Crystal; Space group; System; Theory; Remark; Result; measured
polar orthorhombic (Pca21) ZrO2 with Sr on 3.12% of the cation sites and compensating vacancies on 1.56% of the O sites; -; film orientation (111), +1% biaxial strain, Zr31SrO63 simulation cell, one quasi-random structure; LDA; not checked against measurements; "lattice parameter a 5.243 Å; cell parameter b 5.042 Å; lattice parameter c 5.069 Å"; -
layered hexagonal (held flat) ZnO with Mg on 16.7% of the cation sites; -; clamped to the wurtzite phase's (0001) plane at +3% biaxial strain, one quasi-random Zn40Mg8O48 cell; r2SCAN+rVV10; not checked against measurements; "lattice parameter a 3.329 Å; lattice parameter c 4.557 Å"; -
sphalerite-type AlN with Mg and Hf occupying 8.33% and 8.33% of the cation sublattice, respectively; -; cell and ions relaxed to zero stress, single Al40Mg4Hf4N48 SQS cell; LDA; not checked against measurements; lattice parameter a 4.412 Å; -
polar orthorhombic (Pca21) Hf0.5Zr0.5O2 with Gd on 12.5% of the cation sites and compensating vacancies on 3.12% of the O sites; -; film orientation (001), 0% biaxial strain, Hf14Zr14Gd4O62 simulation cell, one quasi-random structure; r2SCAN+rVV10; not checked against measurements; "lattice parameter a 5.267 Å; cell parameter b 5.087 Å; lattice parameter c 5.138 Å"; -
Al0.83Sc0.17N, layered hexagonal, buckling suppressed by constraint, Y dopant on 8.33% of cation sites; -; cell and ions relaxed to zero stress, single Al36Sc8Y4N48 SQS cell; LDA; not checked against measurements; "lattice parameter a 3.399 Å; lattice parameter c 4.263 Å"; -
RP-structured Sr3Ti2O7; -; I4/mmm film, (001) orientation, biaxial strain of +1%, a ≤ b along the ideal Ruddlesden-Popper axes; LDA; "not checked against measurements; its symmetry isn't settled"; "lattice parameter a 3.888 Å; unit-cell edge length b 3.888 Å; c 19.903 Å; volume per f.u. 150.45 Å^3; mean interoctahedral B–X–B bond angle 178.4 deg"; -
AlN with 12.5% cation-site Ge doping compensated by 4.17% cation-site vacancies in the layered-hexagonal (h-BN-type) phase, layers held planar; -; cell and ions relaxed to zero stress, single Al40Ge6N48 SQS cell; r2SCAN; not checked against measurements; "lattice parameter a 3.290 Å; lattice parameter c 4.193 Å"; -
GaN in the flat-layer P6_3/mmc-type hexagonal structure (planarity imposed), with Zn on 8.33% and Ti on 8.33% of cation sites; -; cell and ions relaxed to zero stress, single Ga40Zn4Ti4N48 SQS cell; r2SCAN+rVV10; not checked against measurements; "lattice parameter a 3.320 Å; lattice parameter c 4.669 Å"; -
wurtzite AlN with Lu on 16.7% of the cation sites; -; (0001) film at +1% biaxial strain, one quasi-random Al40Lu8N48 cell; LDA; not checked against measurements; "lattice parameter a 3.220 Å; lattice parameter c 4.957 Å"; -
ZB Al0.75Sc0.25N:Ca (Ca on 12.5% of cation sites, compensating V_N on 4.17% of N sites); -; cell and ions relaxed to zero stress, single Al30Sc12Ca6N46 SQS cell; LDA; not checked against measurements; lattice parameter a 4.545 Å; -
wurtzite Al0.83Sc0.17N with In on 4.17% of the cation sites; -; stress-free, one quasi-random Al38Sc8In2N48 cell; PBEsol; not checked against measurements; "lattice parameter a 3.200 Å; lattice parameter c 5.045 Å"; -
Hf-alloyed SrTiO3 perovskite with 5 Hf on the Ti sublattice per 8 formula units; -; single stress-free SQS cell, P1, axes apc ≤ bpc ≤ cpc; PBEsol; not checked against measurements; "lattice parameter a 4.005 Å; unit-cell edge length b 4.009 Å; c 4.014 Å; volume per f.u. 64.45 Å^3; mean interoctahedral B–X–B bond angle 161.0 deg; maximum angular distortion of the unit cell from 90° 0.1 deg"; -
orthorhombic Pca2₁ ZrO2; -; (111) growth plane, +1% biaxial strain; r2SCAN; not checked against measurements; "lattice parameter a 5.312 Å; cell parameter b 5.091 Å; lattice parameter c 5.113 Å"; -
GaN, layered hexagonal, buckling suppressed by constraint, Sc dopant on 45.8% of cation sites; -; cell and ions relaxed to zero stress, single Ga26Sc22N48 SQS cell; LDA; -; "lattice parameter a 3.476 Å; lattice parameter c 4.449 Å"; -
hexagonal CaPdPb; P-62m, hexagonal; -; r2SCAN; -; "lattice parameter a 7.891 Å; c 3.884 Å"; a = 7.845, c = 3.883 Å (diffraction)
B1-phase Al0.67Sc0.33N with Ge occupying 6.25% of the cation sites and 2.08% of the cation sites vacant for charge compensation; -; cell and ions relaxed to zero stress, single Al28Sc16Ge3N48 SQS cell; r2SCAN; not checked against measurements; lattice parameter a 4.227 Å; -
perovskite LaLuO3; -; (001) film at -2% biaxial strain, space group P21/m, pseudocubic axes a ≤ b; LDA; not checked against measurements; "lattice parameter a 4.022 Å; unit-cell edge length b 4.022 Å; c 4.180 Å; volume per f.u. 67.60 Å^3; mean interoctahedral B–X–B bond angle 142.5 deg; maximum angular distortion of the unit cell from 90° 1.7 deg"; -
polar orthorhombic (Pca21) Hf0.5Zr0.5O2 with Ga on 6.25% of the cation sites and compensating vacancies on 1.56% of the O sites; -; film orientation (111), 0% biaxial strain, Hf15Zr15Ga2O63 simulation cell, one quasi-random structure; LDA; not checked against measurements; "lattice parameter a 5.185 Å; cell parameter b 4.987 Å; lattice parameter c 5.006 Å"; -
tetragonal Pd2Be; I4/mmm, tetragonal; -; RPBE; -; "lattice parameter a 2.797 Å; c 9.9427 Å"; a = 2.75, c = 9.715 Å (295 K, powder X-ray diffraction)
orthorhombic Rh2Si; Pnma, orthorhombic; -; RPBE; -; "lattice parameter a 5.5297 Å; cell parameter along the b axis 3.9773 Å; c 7.4527 Å"; a = 5.41, b = 3.93, c = 7.38 Å (X-ray diffraction, on the paper's own axes)
cubic PtAg3; Pm-3m, cubic; -; r2SCAN; -; lattice parameter a 4.052 Å; -
rutile TiO2 with 1 Ti replaced by Zr in a supercell of 16 formula units; -; stress-free, space group Fmmm, the ideal rutile cell's axes a ≤ b; r2SCAN+rVV10; "not checked against measurements; its symmetry isn't settled"; "lattice parameter a 4.600 Å; unit-cell edge length b 4.600 Å; c 2.972 Å; volume per f.u. 31.44 Å^3; maximum angular distortion of the unit cell from 90° 0.1 deg"; -
LuCuSn; P63/mmc; -; r2SCAN; -; "lattice parameter a 4.450 Å; c 7.168 Å"; a = 4.457, c = 7.093 Å (CaIn2 type)
polar orthorhombic (Pca21) HfO2 with Sc on 6.25% of the cation sites and compensating vacancies on 1.56% of the O sites; -; film orientation (111), -1% biaxial strain, Hf30Sc2O63 simulation cell, one quasi-random structure; r2SCAN+rVV10; not checked against measurements; "lattice parameter a 5.198 Å; cell parameter b 4.996 Å; lattice parameter c 5.048 Å"; -
(Ca, Nb)-codoped w-GaN with Ca on 33.3% and Nb on 16.7% of cation sites; -; cell and ions relaxed to zero stress, single Ga24Ca16Nb8N48 SQS cell; LDA; not checked against measurements; "lattice parameter a 3.415 Å; lattice parameter c 5.215 Å"; -
TaCr2; P63/mmc; -; r2SCAN; -; "lattice parameter a 4.869 Å; c 7.991 Å"; a = 4.925, c = 8.062 Å (MgZn2 type (C14), high-temperature phase)
TiO2 (structure type: anatase); -; +3% biaxially strained (112) film, C2/c structure, axes as in the parent anatase cell, taking a ≤ b; r2SCAN+rVV10; not checked against measurements; "lattice parameter a 3.791 Å; unit-cell edge length b 3.791 Å; c 9.701 Å; volume per f.u. 34.76 Å^3; maximum angular distortion of the unit cell from 90° 3.0 deg"; -
orthorhombic I; Immm, orthorhombic; cell setting with a < b < c; r2SCAN; "without dispersion, so weakly bound layers or chains may lie too far apart; the lattice has imaginary phonons at 295 K in one or more functionals"; "lattice parameter a 2.954 Å; cell parameter along the b axis 3.818 Å; c 7.697 Å"; -
wurtzite Al0.75Sc0.25N with 4.17% Ca on the cation sublattice and 4.17% O on the anion sublattice; -; cell and ions relaxed to zero stress, single Al34Sc12Ca2N46O2 SQS cell; PBEsol; not checked against measurements; "lattice parameter a 3.253 Å; lattice parameter c 4.998 Å"; -
Al0.67Sc0.33N, layered hexagonal, buckling suppressed by constraint, Ga dopant on 8.33% of cation sites; -; wz (0001) in-plane lattice, ε∥ = -1%, 1 SQS, Al28Sc16Ga4N48; r2SCAN; not checked against measurements; "lattice parameter a 3.236 Å; lattice parameter c 4.602 Å"; -
orthorhombic Pca2₁ Hf0.5Zr0.5O2; -; film orientation (001), +2% biaxial strain, Hf16Zr16O64 simulation cell, one quasi-random structure; PBEsol; not checked against measurements; "lattice parameter a 5.347 Å; cell parameter b 5.135 Å; lattice parameter c 4.996 Å"; -
In,Ta-codoped polar orthorhombic Hf0.5Zr0.5O2 (Pca2₁) with 12.5% In and 12.5% Ta on the cation sites; -; cell and ions relaxed to zero stress, single Hf12Zr12In4Ta4O64 SQS cell; LDA; not checked against measurements; "lattice parameter a 5.198 Å; cell parameter b 4.985 Å; lattice parameter c 5.015 Å"; -